First-principles data

CdHgSeTe in Pm, No. 6; WC; shear modulus (Hill average): 12.70 GPa; Young's modulus (Hill average): 35.05 GPa; Poisson's ratio (Hill average): 0.380; longitudinal speed of sound in a polycrystal: 3.105 km/s; transverse speed of sound in a polycrystal: 1.366 km/s; elastic Debye temperature: 145.1 K
InAl3P4 in Pmm2, No. 25; DFT (PBEsol); volume: 22 Å³/atom
Sc2BiSbO8 in Cmmm, No. 65; hybrid DFT (HSE06); calculated band gap: 2.1 eV
BaY in Cmmm, No. 65; hybrid DFT (HSE06); calculated band gap: 0.0 eV
CaNi2InZn2 in P-3m1, No. 164; vdW-DF2; volume: 19 Å³/atom
MgPt2Ga in P4/mmm, No. 123; DFT (PBEsol) (remark: doubtful); mean Fermi velocity: 10.15 10⁵ m/s
CdAl2GeSbAs3 in Cm, No. 8; DFT (LDA); calculated band gap: 0.7 eV
Sr4Po3S in Pm-3m; PET-MAD-S 1.6 (machine-learned potential) (remark: doubtful: the cell and its end members may not have kept one structure); energy of mixing from SrPo and SrS in the Fm-3m structure: 98.82 meV/atom
TiS2 in Pbcn; PET-MAD-S 1.6 (machine-learned potential); volume: 19 Å³/atom; vs observed: TiS2 (C2/m): volume = 39.12 Å³/atom (diffraction)
MgV2Br6 in C2/m, No. 12, fixed MgV2Cl6 cell; rVV10 (remark: without LO-TO splitting); highest zone-center phonon frequency: 307 cm-1
ZnSiSb2 in I-42d, No. 122; PET-MAD-S 1.6 (machine-learned potential); bulk modulus: 55 GPa
Ag2ScF5 in Immm, No. 71; DFT (r2SCAN); calculated band gap: 2.0 eV
Ag4Au2TaNbS8 in P-4m2, -1% biaxial strain in the (001) plane; SevenNet-0+D3(BJ) (machine-learned potential); volume: 26 Å³/atom
HfCo3Al2 in P4/mmm, No. 123; DFT (PBEsol); elastic constant C33: 278.0 GPa; elastic constant C44: 94.06 GPa; Poisson's ratio (Hill average): 0.288; longitudinal speed of sound in a polycrystal: 5.816 km/s; transverse speed of sound in a polycrystal: 3.172 km/s; elastic Debye temperature: 453.5 K
CuAlS2 in P3m1; DFT (PBEsol) (remark: without LO-TO splitting); highest zone-center phonon frequency: 449 cm-1; vs observed: CuAlS2 (I-42d): highest zone-centre phonon = 446 cm⁻¹ (single crystal, 300 K, Raman scattering)
CS2 in C2/c; AFQMC; cohesive energy: 4.202 eV/atom
ReRh2 in Cmcm, No. 63, at 7.5 gigapascals; vdW-DF3-opt1; density of states within about 0.2 eV of the Fermi level: 0.626 states/eV per atom
SrMoO4 in C2/c, on the lattice of HgMoO4; hybrid DFT (HSE06); calculated band gap: 4.5 eV
Sr4SbBiO in I4mm, No. 107; MACE-MPA-0+D3(BJ) (machine-learned potential); formation energy: -1.6 eV/atom
InGa4Sb5 in I-4m2, No. 119; DFT (PBEsol); elastic constant C44: 35.08 GPa; Poisson's ratio (Hill average): 0.263; Vickers hardness (empirical estimate): 4.202 GPa; longitudinal speed of sound in a polycrystal: 3.928 km/s; transverse speed of sound in a polycrystal: 2.228 km/s; elastic Debye temperature: 238.2 K
CdHfZn4 in P6/mmm, No. 191; DFT (LDA); formation energy: -0.2 eV/atom
MgCdSe2 in P4/mmm, No. 123; WC (remark: without LO-TO splitting); highest zone-center phonon frequency: 186 cm-1
Pt2NiAl3 in R3m; DFT (PBEsol); lowest optical phonon at the zone centre (negative if imaginary): 70.12 cm⁻¹
ZrFe4Au in F-43m, No. 216; PBEsol+SOC; net magnetic moment: 1.4 μB/atom